DFT results

r2SCAN+D3(BJ) run on In2GaAlP4 (space group Pmm2, no. 25) finished: calculated lowest direct bandgap = 1.627 eV
HSE06 run on BaCaZnBi2 (space group Cmc2_1, no. 36) finished: calculated lowest direct bandgap = 0.497 eV
DD-r2SCANH run on LiLaTe2 (space group P3m1, no. 156), at the lattice parameters of LiYTe2 finished: calculated lowest direct bandgap = 2.425 eV
PBEsol run on NaHO (space group Cmc2_1, no. 36) finished: calculated lowest direct bandgap = 3.686 eV
mBJ run on magnesium telluride (space group R3m, no. 160), pressure: 1.5 GPa finished: calculated lowest direct bandgap = 3.688 eV; vs observed: MgTe (F-43m) at ambient pressure: band gap 3.6 eV
GAM run on Sr3PbTe4 (space group Pmmm) finished: calculated lowest direct bandgap = 1.709 eV
DD-r2SCANH run on MgAs2O6 (space group P-31m, no. 162), -0.8% uniaxial strain parallel to [11-20] finished: calculated lowest direct bandgap = 7.335 eV
HSE06 run on Li2MgZnH6 (space group R3, no. 146), pressure: 6 GPa finished: calculated lowest direct bandgap = 4.328 eV